First-principles data

With EAM (force field), we obtain for Cu<sub>3</sub>Co<sub>2</sub> (No. 166) (remark: without LO-TO splitting) an ω<sub>max</sub>(Γ) of 291 cm⁻¹.
With PET-MAD-S 1.6 (machine-learned potential), we obtain for Cs<sub>2</sub>Rb<sub>2</sub>Se<sub>3</sub>S<sub>3</sub> (No. 8) a frequency of the lowest Γ-point optical mode (negative values denote imaginary frequencies) of 38.71 cm⁻¹.
With DFT (r2SCAN), we obtain for RbMn2O3 (R-3m) a net spin moment of 1.31 Bohr magnetons per atom.
With DFT (LDA), we obtain for CuRh<sub>2</sub> (No. 140) (+1% biaxial strain in the (100) plane) a net spin moment of 0.45 Bohr magnetons per atom.
Calculations on InNaTe<sub>2</sub> (No. 140) with DFT (r2SCAN) yield a calculated E<sub>g</sub> of 1.02 eV.
Calculations on KLiH₂S₂ (P-4m2) (at 8 GPa) with DFT-PBEsol (remark: without LO-TO splitting) yield an ω<sub>max</sub>(Γ) of 2419 cm⁻¹.
With DFT (LDA), we obtain for a nanosheet of GeF<sub>4</sub> (remark: doubtful) a hole effective mass (harmonic mean over directions) of 5.894 m_e.
Calculations on SnCuBaO<sub>4</sub> (No. 107) with PBE+D3(BJ) (remark: doubtful) yield an average DOS within approximately ±0.2 eV of the Fermi level of 0.143 states/eV per atom.
Calculations on TiSi (No. 65) with WC yield an average DOS within approximately ±0.2 eV of the Fermi level of 0.593 states/eV per atom.
Calculations on hcp Ag (No. 194) with AM05 yield an atomic volume of 16.7 Å3/atom. Experiment gives Ag (P63/mmc) a volume of 17.81 Å³/atom (diffraction).
Calculations on a nanosheet of SnHfS<sub>4</sub> (+4.5% uniaxial strain along a shortest lattice vector, other dimensions held) with DFT (LDA) yield an ionization potential (IP) of 6.79 eV.
Calculations on TiO<sub>2</sub>(B) (No. 12) with DFT-PBE yield an atomic volume of 12.2 Å3/atom. When TiO2 (P42/mnm) is measured, the volume is 10.41 Å³/atom (diffraction).